Simulation summary

formula	symmetry	case	method	remark	result	measured
AuGaZr₆	Pm3̄, #200	Si-for-Ga substitution, site fraction 1/4	PBEsol	-	D(E) averaged from about 0.4 eV below to about 0.4 eV above EF 0.849 states/eV per atom	-
Cd₃S₄Te₂Zn₃	Cm, #8	neutral Cd vacancy (site 3 of 3), supercell of 36 atoms	r2SCAN	-	avg. 1NN radial relaxation around the defect (+ outward, − inward) -0.070 Å; maximum atomic displacement in the host lattice 0.144 Å	-
CdKNaS₄Sn	I4̄, #82	-	r²SCAN+rVV10	doubtful: it relaxed to a cell whose proportions differ from the given one's by over 8%	theoretical direct band gap 2.426 eV	-
Al₅HfIr	P4/mmm, #123	Ta-for-Hf substitution, site fraction 1/4	SG4	-	D(E) averaged from about 0.4 eV below to about 0.4 eV above EF 0.379 states/eV per atom	-
hcp Ag	P6₃/mmc, #194	-	SevenNet-0 (machine-learned potential)	-	mean atomic volume 18.1 Å³ per atom	volume 17.81 Å³/atom (diffraction)
MgPb₂S₂Se	P3m1, #156	neutral Pb vacancy (next to 3 S and 3 Se), supercell size: 24 atoms, reference: pure elements	r2SCAN	-	energy of formation 2.58 eV	-
Al₃Cu₂Ru	P4/mmm, #123	neutral Ru vacancy, supercell of 24 atoms	vdW-DF3-opt2	doubtful	D(E) averaged from about 0.4 eV below to about 0.4 eV above EF 0.289 states/eV per atom	-
ScAgSe2	P212121	(100) surface, 4.0 Å film	r²SCAN+D3(BJ)	-	theoretical direct band gap 2.233 eV	-